First-principles data

* Yb4Se3S (Pm-3m): PET-OMat-S (machine-learned potential) Hill shear modulus 29.34 GPa, E_VRH 79.26 GPa, maximum phonon frequency at Γ (simulation cell) 220.0 cm⁻¹, alloy formation enthalpy from the Fm-3m parent compounds YbSe and YbS 19.92 meV/atom, Poisson's ratio (Hill) 0.351, polycrystalline longitudinal sound velocity 3.739 km/s
* YSi2NbO8 (I-4), aluminum-for-silicon substitution (site 2 of 2), 1 in 4: PBE M_tot per cell 1 Bohr magnetons, maximum atom-resolved spin moment 0.072 Bohr magnetons
* alpha-tantalum, neutral interstitial oxygen, 32-atom cell, from the pure elements: r²SCAN defect formation enthalpy ΔHf -4.10 eV
* Ga2TeSe (R3m): PET-OMAD-S+D3(BJ) (machine-learned potential) enthalpy of formation -0.36 eV atom⁻¹
* Sc3InN4 (Cmmm), neutral scandium vacancy (site 2 of 2), 32-atom cell: PBEsol (remark: doubtful: the moment doesn't fit the electron count, so bands are partly filled on this k-mesh) M_tot per cell 1.956 Bohr magnetons, maximum atom-resolved spin moment 0.209 Bohr magnetons
* CaAg (Cmcm): PBE+D3(BJ) density of states within about 0.2 eV of the Fermi energy 0.568 states/eV per atom, Fermi velocity averaged over the Fermi surface 5.442 10⁵ m/s
* WReS3Te (P21/m): r²SCAN+rVV10 density of states within about 0.4 eV of the Fermi energy 0.356 states/eV per atom
* Ga5P4As (I-4): PET-OMat-S+D3(BJ) (machine-learned potential) enthalpy of formation -0.38 eV atom⁻¹
* ScInSe3 (P3m1), sheet, 1 layer: r²SCAN+D3(BJ) calculated band gap Eg 1.18 eV
* InGaS2 (P-3m1), nanosheet, 1 layer: HSE06@PBE calculated smallest valence-to-conduction band gap at the same k-point 2.957 eV
* TaMoN2 (P-3m1), phosphorus-for-nitrogen substitution (site 2 of 2), 4.17% P: PBE a 5.842 Å, unit-cell edge length c 5.803 Å, average distance from the impurity site to the 6 nearest atoms 2.364 Å, change in average atomic volume 2.209 %
* Li2Si (R-3m), (11-20) surface, 4.3 Å film: r²SCAN (remark: doubtful: it includes the strain energy of another functional's geometry) surface energy per unit area 0.64 J m⁻²
* InGaSe2 (P-6m2), neutral Se-on-Ga antisite, 32-atom cell: PBE+D3(BJ) mean outward relaxation of the nearest neighbours around the defect 0.225 Å, maximum host-atom displacement Δr_max 0.958 Å
* Pb2Sn2I7Br, nanosheet: PBE (remark: doubtful) IP 6.16 eV
* In4AlP5 (I-4), (100) surface, 4.6 Å film: PBE+D3(BJ) calculated band gap Eg 0.00 eV [experiment: Al0.2In0.8P (P63mc): band gap 1.8 eV (nanostructure, 300 K, broad cathodoluminescence peak assigned to the shell)]
* FeCoTe2 (P-4m2): rev-vdW-DF2 atomic volume 21.3 Å^3/atom